First-principles data

crystal, symmetry, case, method, remark, result, lab value
Mg3CuGa2Al3, No. 189, -, SevenNet-0 (machine-learned potential), without LO-TO splitting, highest phonon wavenumber at q = 0 (without LO–TO splitting) 269 cm-1, -
CaMgTe2, No. 166, -, HSE, -, effective mass of electrons 0.30 mₑ, -
La2HfN, Immm, -, GGA-PBEsol, -, average volume per atom 25 Å³/atom, -
RbSr2TaO5, No. 71, -, HSE, -, average volume per atom 16 Å³/atom, -
Sr2Ag3, No. 71, -, GGA-PBEsol, -, compression modulus 45 GPa, -
ZnHOF, No. 160, initially R3m, evGW0@r2SCAN, -, theoretical Eg (direct) 6.610 eV, -
CdAlSbSe, No. 160, -2% (0001) biaxial strain, HSE, -, average volume per atom 28 Å³/atom, -
HfWGe2Si2, No. 99, -, PET-OMAD-S (machine-learned potential), -, compression modulus 158 GPa, -
Pb2CdS2Se, P-3m1, -, TASK, -, effective mass of electrons 0.27 mₑ, -
CdPb2SSe2, No. 36, -, r²SCAN, -, highest Γ-point phonon frequency of the simulation cell 250.4 cm-1, -
Sn2O3, No. 12, +1% (001) biaxial strain, MACE-MPA-0+D3(BJ) (machine-learned potential), -, strain energy Es 0.903 meV per atom; average in-plane stress (σxx + σyy)/2 (tensile > 0) 0.944 GPa, -
ZrCo2Sb2, I4/mmm, -, r²SCAN, -, N(E) within ~0.2 eV of EF 0.426 states/eV per atom; electron spin polarization in an energy window around EF -23.32 %; largest local spin magnetic moment μ_spin 0.789 μB, -
Li6S2Se, I4/mmm, "+1.5% biaxial strain in the (001) plane, other dimensions held", HSE, -, theoretical VBM–CBM gap 4.1 eV, -
TiAl2, Cmmm, -, HSE, -, average volume per atom 16 Å³/atom, volume = 16.09 Å³/atom (diffraction)
K2Li2TiSe4, No. 21, -, SevenNet-0 (machine-learned potential), -, lowest zone-center optical phonon frequency (negative if imaginary) 23.36 cm-1, -
chalcopyrite CuBSe2, -, -3% axial strain in the [110] direction, RS-DDH, -, theoretical VBM–CBM gap 2.4 eV, -
Ti2C, No. 63, -, DFT-LDA, -, formation energy -0.6 eV/atom, -
B2PSb, No. 160, -, r²SCAN, -, average volume per atom 15 Å³/atom, -
WSi, No. 198, -, r²SCAN, -, N(E) within ~0.2 eV of EF 0.537 states/eV per atom; Hill-averaged shear modulus GH 148.0 GPa; VRH Young's modulus 370.6 GPa; elastic stiffness c11 450.0 GPa; elastic stiffness c12 148.8 GPa; elastic stiffness c44 146.2 GPa, -
Mg2SnGeO6, No. 146, -, evGW@r2SCAN, -, theoretical Eg (direct) 6.537 eV, -
ScPdAs, No. 216, -, DFT-LDA, -, elastic stiffness c44 64.11 GPa; Voigt-Reuss-Hill Poisson ratio ν_VRH 0.340; polycrystalline longitudinal sound velocity 5.252 km s⁻¹; shear sound speed (polycrystalline) 2.587 km s⁻¹; Debye temperature from elastic constants 330.0 K, -
MgZr3, P-6m2, -, GGA-PBEsol, -, elastic stiffness c13 50.15 GPa; elastic stiffness c33 151.6 GPa; elastic stiffness c44 18.37 GPa; ħω_p (directional average) 3.721 eV; ωp (basal plane) 4.000 eV; intraband plasma energy for polarisation parallel to the c axis 3.090 eV, -
TiV2Mo, No. 225, -, WC, -, average volume per atom 14 Å³/atom, -
Ba2PdH4, No. 139, -, HSE, -, theoretical Eg (direct) 2.396 eV, -
Li2TlBiO4, No. 121, -, MACE-MPA-0 (machine-learned potential), -, average volume per atom 14 Å³/atom, -
Ca2La2Al3GaSi4, No. 8, -, GGA-PBEsol, -, N(E) within ~0.4 eV of EF 0.448 states/eV per atom; Hill-averaged shear modulus GH 50.54 GPa; VRH Young's modulus 121.5 GPa; highest Γ-point phonon frequency of the simulation cell 455.1 cm-1; enthalpy of mixing ΔH_mix from the P-3m1 end members CaLaAl2Si2 and CaLaGa2Si2 1.217 meV per atom; Voigt-Reuss-Hill Poisson ratio ν_VRH 0.202, -
As2Te2Se, Immm, -, r²SCAN, -, formation energy 0.1 eV/atom, -
WV3C4, No. 38, -, PET-OMAD-S (machine-learned potential), -, formation energy 0.2 eV/atom, -
Li3Cu, No. 25, -, GGA-PBEsol, without LO-TO splitting, highest phonon wavenumber at q = 0 (without LO–TO splitting) 441 cm-1, -
TiTa2WN4, P3m1, -, r²SCAN, doubtful, intrinsic resistivity at 300 K 63 μΩ-cm, -
BiSO, I4/mmm, -, SevenNet-0 (machine-learned potential), -, compression modulus 84 GPa, -
Mo3Ag, No. 71, -, r2SCAN+SOC, -, average volume per atom 16 Å³/atom, -